Calculated properties

| Compound | Space group | Method | Volume per atom [A^3/atom] | experiment |
|---|---|---|---|---|
| CaY2Th2Se8 | R-3m | r²SCAN+rVV10 | 30 | - |
| orthorhombic Ga2S3 | Cmc21 | HSEsol | 21 | Ga2S3 (Cc): volume = 21.34 Å³/atom (294 K, diffraction) |
| In2Se5 | C2/c | r²SCAN+rVV10 | 28 | - |
| orthorhombic Sc2TeSe2 | Immm | r²SCAN+rVV10 | 27 | - |
| hexagonal HfTa2V2C4As | P63/mmc | r2SCAN | 12 | - |
| Ni6GeAs2 | P-62m | r2SCAN | 12 | - |
| tetragonal Hg18GeS20 | P-42m | r²SCAN+rVV10 | 25 | - |
| cubic In2SiO4 | Fd-3m | r2SCAN | 13 | - |
| tetragonal Ba2ZnO2Te | P4/mbm | r2SCAN | 23 | - |
| triclinic Li8Hf3TiN8 | P-1 | r2SCAN | 10 | - |
| tetragonal MgCd3Te4 | I-42m | r2SCAN | 35 | - |
| monoclinic LiCuSnS3 | Cc | r2SCAN | 21 | - |
| tetragonal SrBe2As2 | I4/mmm | r2SCAN | 19 | - |
| hexagonal ErV17B36 | P6/mmm | r2SCAN | 8 | - |
| tetragonal NaGa5S8 | P-42m | r²SCAN+rVV10 | 23 | - |
| monoclinic CuSn2(AsO4)3 | Cc | r2SCAN | 15 | - |
| tetragonal Ir19Al14Si28 | I4/mmm | r2SCAN | 15 | - |
| monoclinic NaW2Si5P7 | P2/m | r2SCAN | 19 | - |
| Co2O3 | I41/amd | r²SCAN+U | 10 | - |
| pyrochlore Nd2Zr2O7 | - | r2SCAN | 14 | volume = 13.86 Å³/atom (diffraction) |
| monoclinic Ra2Ba2O(O2)3 | P2/m | r²SCAN+rVV10 | 18 | - |
| Hf3ZrO | Cm | r2SCAN | 19 | - |
| tetragonal ScTa4C5 | I4/m | r2SCAN | 11 | - |
| PbIr2S4 | Fd-3m | r2SCAN | 21 | - |
| Mg3In2AlP3Se2S | Pmn21 | r2SCAN | 24 | - |
| rhombohedral Lu3ScO6 | R-3 | r2SCAN | 13 | - |
| hexagonal YPt4B | P6/mmm | r2SCAN | 16 | - |
| In4Ga2O9 | Cmcm | HSE06 | 12 | - |
| monoclinic TaSe3 | P21/m | r²SCAN+rVV10 | 22 | - |
| orthorhombic CaPbFeAlO5 | P212121 | r²SCAN+U | 13 | - |
| tetragonal Co2Ta5O14 | P42/mnm | r2SCAN | 11 | - |
| RuP2O6 | C2/c | r²SCAN+rVV10 | 12 | - |